First-principles data

Formula, Symmetry, System, Theory, Remark, Result, lab value
tetragonal Be2GeLiSn, P4/nmm, -, PET-OMAD-S (machine-learned potential), -, bulk modulus 64 GPa, -
MgCdZn2O4, P3m1, -, RPBE, -, computed smallest direct gap 0.254 eV, -
TiO2, P42/nmc, at 16 GPa, GGA-PBE, -, volume 9.3 Å³ per atom, TiO2 (P42/mnm) at ambient pressure: volume 10.41 Å³/atom (diffraction)
trigonal Ge5Sn3, P3m1, -2.4% [0001] uniaxial strain, PBE0, "doubtful: the step to a band edge, which was taken from another method's bands, may not hold here", computed band gap 0.20 eV, -
3C-gallium phosphide, -, -, TPSS, -, computed smallest direct gap 1.868 eV, smallest direct gap 2.8 eV
tetragonal CoNiSi4, P4/mmm, +0.75% [100] uniaxial strain, GFN1-xTB (tight binding), -, volume 14.2 Å³ per atom, -
Bi2Te4Zn, -, "two-dimensional (2D) nanosheet, ε_biax = +2.4% in plane", revPBE, -, mean electron effective mass 0.08 electron masses, -
cubic Cu3Ni, Pm-3m, -, LAK, -, density of states within about 0.2 eV of the Fermi level 0.504 states/eV per atom; mean Fermi velocity 4.999 10⁵ m/s, -